Simulation summary

GGA-PBE predicts that rhombohedral Al3 O6 Y1 (R3, #146) has a heat of formation of -3.0 eV/atom.
HSE06@PBE gives wurtzite SiC (wurtzite starting geometry) a calculated min. direct gap of 5.044 eV. Experiment gives SiC (cubic, F-43m) a smallest direct gap of 6.0 eV (300 K).
PET-MAD-S 1.6 (machine-learned potential) gives monoclinic Au3 Lu1 Pt1 Zr1 (Cm, #8) (pressure: 16 GPa) a volume per atom of 17 Å3/atom.
GFN1-xTB (tight binding) predicts that monoclinic Mo3 S6 Se2 W1 (Cm, #8) ((100)-plane biaxial strain: +4.5%) (remark: doubtful: it relaxed to a cell whose proportions differ from the given one's by over 8%) has a volume per atom of 19 Å3/atom.
GGA-PBE predicts that a two-dimensional (2D) nanosheet of Nb1 Sb1 Se4 (biaxial strain ε∥ = +3%) has a density of states N(E) averaged over approximately EF ± 0.2 eV of 0.178 states/eV per atom, a strain-induced change in total energy of 14.26 meV/atom and an average in-plane stress (tensile positive) of 1.754 N/m.
r²SCAN predicts that AlB2-type ThNi2 (remark: without LO-TO splitting) has a maximum zone-center phonon frequency (no LO-TO splitting) of 234 cm^-1.
PET-OMat-S (machine-learned potential) predicts that tausonite (SrTiO3) (remark: without LO-TO splitting) has a maximum zone-center phonon frequency (no LO-TO splitting) of 509 cm^-1. Measurements on it find a highest zone-centre phonon of 544 cm⁻¹ (cubic perovskite, single crystal, 300 K, infrared ellipsometry).
WC gives orthorhombic Fe1 W1 (Cmmm, #65) a calculated energy gap of 0.0 eV.
WC gives NaAuBr2 (R-3m) (at 2 GPa) (remark: doubtful) a hole conductivity effective mass (directional harmonic mean) of 0.923 m₀.
GFN1-xTB (tight binding) predicts that monoclinic Nb1 S2 Se6 W3 (Cm, #8) has a volume per atom of 18 Å3/atom.
PBE+U predicts that monoclinic Cr2 O7 Rb6 (P21/c, #14) has a volume per atom of 22 Å3/atom.
SCAN predicts that tetragonal Fe4 Mn1 (I4/mmm, #139) has a calculated energy gap of 0.0 eV.
GW (G0W0 from PBEsol) predicts that LaNbO4 (Cmmm) has a calculated min. direct gap of 3.889 eV. Measurements on LaNbO4 (monoclinic fergusonite, C2/c) find a band gap of 4.35 eV (powder, UV-vis diffuse reflectance).
GGA-PBE gives cubic Dy4 Ga12 Ni1 (Im-3m, #229) a lattice parameter a of 8.589 Å.
LDA predicts that rhombohedral Al4 As3 P1 (R3m, #160) has an elastic stiffness coefficient c13 of 39.35 GPa, an elastic stiffness coefficient c33 of 154.6 GPa, an elastic stiffness coefficient c44 of 39.10 GPa, a Poisson's ratio from the Hill-averaged bulk and shear moduli of 0.260, an empirically predicted hardness HV of 6.700 GPa and an isotropic aggregate VP of 6.277 km/s.
GGA-PBEsol predicts that InCuTa2O6 (R32) (remark: doubtful: the gap is so narrow that the bands may be crossed or inverted) has a calculated min. direct gap of 0.289 eV.
GGA-PBEsol predicts that zinc-blende ZnS (+2.4% strain along the [111] axis, no transverse cell relaxation) (remark: without LO-TO splitting) has a maximum zone-center phonon frequency (no LO-TO splitting) of 271 cm^-1. Experiment gives unstrained ZnS (F-43m) a highest zone-centre phonon of 277.5 cm⁻¹ (16 K, Raman scattering).
PET-OMat-S (machine-learned potential) gives rhombohedral B3 C3 La1 (R3m, #160) (remark: doubtful: it relaxed to a cell whose proportions differ from the given one's by over 8%) a heat of formation of -0.1 eV/atom.
LDA (VWN) gives trigonal Co2 Rh1 (P-3m1, #164) a density of states N(E) averaged over approximately EF ± 0.2 eV of 1.396 states/eV per atom, an average Fermi velocity of 2.941 10⁵ m/s, a spin polarisation of the electronic states near the Fermi level of -27.00 % and a largest local spin magnetic moment μ_spin of 1.756 Bohr magnetons.
r²SCAN gives zinc-blende HgSe (F-43m, #216) (pressure: 2 GPa) a volume per atom of 29 Å3/atom. In experiments on HgSe (F-43m) at ambient pressure, the volume is 27.98 Å³/atom (diffraction).
GGA-PBEsol gives hexagonal Cu2 La1 (P6/mmm, #191) (pressure: 2 GPa) a density of states N(E) averaged over approximately EF ± 0.2 eV of 0.576 states/eV per atom and an average Fermi velocity of 5.442 10⁵ m/s.
r2SCAN+rVV10 gives cubic Eu3 Ga1 O1 (Pm-3m, #221) a largest local spin magnetic moment μ_spin of 6.533 Bohr magnetons.
PET-MAD-S 1.6+D3(BJ) (machine-learned potential) gives trigonal Ga1 In3 Se4 (P3m1, #156) ((0001)-plane biaxial strain: +1%) a strain-induced change in total energy of 1.562 meV/atom and a mean in-plane normal stress in the tension-positive convention of 0.870 GPa.
RPBE predicts that AgCuIn (Imm2) (at 3 GPa) has a density of states N(E) averaged over approximately EF ± 0.2 eV of 0.239 states/eV per atom and an average Fermi velocity of 12.07 10⁵ m/s.
PET-MAD-S 1.6 (machine-learned potential) predicts that tetragonal Cd1 O2 Zn1 (P-4m2, #115) ((100)-plane biaxial strain: -1%) has a volume per atom of 14 Å3/atom.
LDA predicts that a two-dimensional (2D) nanosheet of Ga2 Se1 Te2 (remark: doubtful) has an E_vac − EF of 5.4 eV.
GFN1-xTB (tight binding) gives trigonal Al1 Ga1 P2 (P3m1, #156) (remark: without LO-TO splitting) a maximum zone-center phonon frequency (no LO-TO splitting) of 369 cm^-1.
GGA-PBEsol predicts that hexagonal Ba1 Ca1 O2 (P-6m2, #187) has a bulk elastic modulus of 89 GPa.
GGA-PBE predicts that hexagonal C1 P2 V4 (P-62m, #189) (uniaxially strained by -4.5% along [11-20]) has a mean transverse strain ε_trans of 1.321 %.
PET-OMat-S+D3(BJ) (machine-learned potential) gives rhombohedral In1 Ni2 P1 Ti2 (R3m, #160) a GH of 65.69 GPa, a modulus of elasticity (Hill average) of 170.9 GPa, an elastic stiffness coefficient c11 of 224.8 GPa, an elastic stiffness coefficient c12 of 100.8 GPa, an elastic stiffness coefficient c13 of 104.1 GPa and an elastic stiffness coefficient c33 of 222.2 GPa.
AM05 predicts that tetragonal Ag1 Hf2 (I4/mmm, #139) ((001)-plane biaxial strain: -1.5%) has a density of states N(E) averaged over approximately EF ± 0.2 eV of 0.446 states/eV per atom, an average Fermi velocity of 4.750 10⁵ m/s, a strain-induced change in total energy of 4.121 meV/atom and a mean in-plane normal stress in the tension-positive convention of -2.195 GPa.
optB86b-vdW predicts that monoclinic Hf1 S1 Se1 (C2/m, #12) has a hole conductivity effective mass (directional harmonic mean) of 0.273 m₀.